First-principles data

ordered SnSe0.5Te0.5 (P4/mmm, no. 123), at the lattice parameters of Ge2SeTe by DFT (PBEsol) (remark: without LO-TO splitting) -> maximum zone-center phonon frequency (no LO-TO splitting) 171 cm-1
AgAu2In3 (P3m1, no. 156) by PET-OMat-S (machine-learned potential) (remark: doubtful: it relaxed to a cell whose proportions differ from the given one's by over 8%; without LO-TO splitting) -> maximum zone-center phonon frequency (no LO-TO splitting) 143 cm-1
rock-salt tantalum(IV) carbide (Fm-3m, no. 225) by SevenNet-0 (machine-learned potential) (remark: without LO-TO splitting) -> maximum zone-center phonon frequency (no LO-TO splitting) 353 cm-1
Li3Sb (Fm-3m) by DFT (PBEsol) (remark: without LO-TO splitting) -> maximum zone-center phonon frequency (no LO-TO splitting) 344 cm-1
Y2ScAlO6 (R-3) by SevenNet-l3i5 (machine-learned potential) (remark: without LO-TO splitting) -> maximum zone-center phonon frequency (no LO-TO splitting) 688 cm-1
BaSr2Zr3O9 (P-3m1) by SevenNet-0 (machine-learned potential) (remark: without LO-TO splitting) -> maximum zone-center phonon frequency (no LO-TO splitting) 801 cm-1
ReMoWS9 (P3m1, no. 156) by PET-MAD-S 1.6 (machine-learned potential) (remark: without LO-TO splitting) -> maximum zone-center phonon frequency (no LO-TO splitting) 504 cm-1
CuPt-ordered In0.5Ga0.5As, (0001) in-plane biaxial strain of +1% by DFT (PBEsol) (remark: without LO-TO splitting) -> maximum zone-center phonon frequency (no LO-TO splitting) 241 cm-1
alpha-cobalt metal (P63/mmc, no. 194), +2.4% equibiaxial strain in (0001), other strain components zero by DFT (PBEsol) (remark: without LO-TO splitting) -> maximum zone-center phonon frequency (no LO-TO splitting) 244 cm-1
ordered W0.5Mo0.5S2 (P-6m2, no. 187), pressure: 0.5 GPa by PBE+D3(BJ) (remark: without LO-TO splitting) -> maximum zone-center phonon frequency (no LO-TO splitting) 469 cm-1
HfTa2Fe (P4/mmm, no. 123) by PET-OMat-S (machine-learned potential) (remark: without LO-TO splitting) -> maximum zone-center phonon frequency (no LO-TO splitting) 202 cm-1
Rb5CuSe3 (P-62m, no. 189), (11-20) in-plane biaxial strain of +1% by PET-OMat-S (machine-learned potential) (remark: without LO-TO splitting) -> maximum zone-center phonon frequency (no LO-TO splitting) 160 cm-1
IrAl2 (Fm-3m) by DFT (PBEsol) (remark: without LO-TO splitting) -> maximum zone-center phonon frequency (no LO-TO splitting) 324 cm-1
CuAl (P4/mmm), on the lattice of TiAl by DFT (PBEsol) (remark: without LO-TO splitting) -> maximum zone-center phonon frequency (no LO-TO splitting) 139 cm-1
trititanium aluminide (P63/mmc, no. 194), (0001) in-plane biaxial strain of -2.25% by r2SCAN meta-GGA (remark: without LO-TO splitting) -> maximum zone-center phonon frequency (no LO-TO splitting) 347 cm-1
Zr2N2S (P63/mmc, no. 194), +1.5% [1-100] uniaxial strain by DFT-LDA (remark: without LO-TO splitting) -> maximum zone-center phonon frequency (no LO-TO splitting) 645 cm-1
titanium(III) nitride, at the lattice parameters of TiC by MACE-MPA-0 (machine-learned potential) (remark: without LO-TO splitting) -> maximum zone-center phonon frequency (no LO-TO splitting) 385 cm-1
cesium hexachloroplatinate(IV) (Fm-3m, no. 225) by r2SCAN meta-GGA (remark: without LO-TO splitting) -> maximum zone-center phonon frequency (no LO-TO splitting) 331 cm-1; vs experiment: highest zone-centre phonon = 335 cm⁻¹ (powder, Raman)
Sc2GaY3N6 (Cm) by PET-MAD-S 1.6+D3(BJ) (machine-learned potential) (remark: without LO-TO splitting) -> maximum zone-center phonon frequency (no LO-TO splitting) 695 cm-1
CrMoO6 (P4/mbm) by PET-OMat-S (machine-learned potential) (remark: without LO-TO splitting) -> maximum zone-center phonon frequency (no LO-TO splitting) 874 cm-1
titanium(IV) oxide (P3221, no. 154) by Buckingham (force field) (remark: without LO-TO splitting) -> maximum zone-center phonon frequency (no LO-TO splitting) 922 cm-1; vs experiment: TiO2 (rutile, P42/mnm): highest zone-centre phonon = 826 cm⁻¹ (B2g, highest Raman-active mode)
HfNb2 (Fd-3m) by DFT (PBEsol) (remark: without LO-TO splitting) -> maximum zone-center phonon frequency (no LO-TO splitting) 300 cm-1
ordered AlP0.5As0.5 (P-4m2, no. 115) by DFT (PBEsol) (remark: without LO-TO splitting) -> maximum zone-center phonon frequency (no LO-TO splitting) 413 cm-1
ordered W0.5Mo0.5O3 (P4/nmm, no. 129), (110) in-plane biaxial strain of +1% by PET-MAD-S 1.6 (machine-learned potential) (remark: without LO-TO splitting) -> maximum zone-center phonon frequency (no LO-TO splitting) 1029 cm-1
L12 TiNi3 (Pm-3m) by DFT (PBEsol) (remark: without LO-TO splitting) -> maximum zone-center phonon frequency (no LO-TO splitting) 279 cm-1
Au2NiSn3 (R-3c, no. 167) by SevenNet-0 (machine-learned potential) (remark: without LO-TO splitting) -> maximum zone-center phonon frequency (no LO-TO splitting) 166 cm-1
L12 AuPd3 (Pm-3m, no. 221) by PW91 (remark: without LO-TO splitting) -> maximum zone-center phonon frequency (no LO-TO splitting) 192 cm-1
laurite (ruthenium(IV) sulfide), pressure: 9 GPa by PET-OMAD-S+D3(BJ) (machine-learned potential) (remark: without LO-TO splitting) -> maximum zone-center phonon frequency (no LO-TO splitting) 469 cm-1
LiCaGaAs2 (P3m1, no. 156), (0001) in-plane biaxial strain of -3.6% by PBE+D3 (remark: without LO-TO splitting) -> maximum zone-center phonon frequency (no LO-TO splitting) 418 cm-1
scandium orthoaluminate (R3c, no. 161) by DFT (PBE) (remark: without LO-TO splitting) -> maximum zone-center phonon frequency (no LO-TO splitting) 680 cm-1
ordered Sc0.25Ga0.25Al0.5N (Pm, no. 6), (010) in-plane biaxial strain of +1.5% by DFT (PBEsol) (remark: without LO-TO splitting) -> maximum zone-center phonon frequency (no LO-TO splitting) 700 cm-1
ordered Ta0.5Nb0.5 (Cmmm, no. 65), strained +2.25% in shear between [010] and [001] by SevenNet-l3i5 (machine-learned potential) (remark: without LO-TO splitting) -> maximum zone-center phonon frequency (no LO-TO splitting) 186 cm-1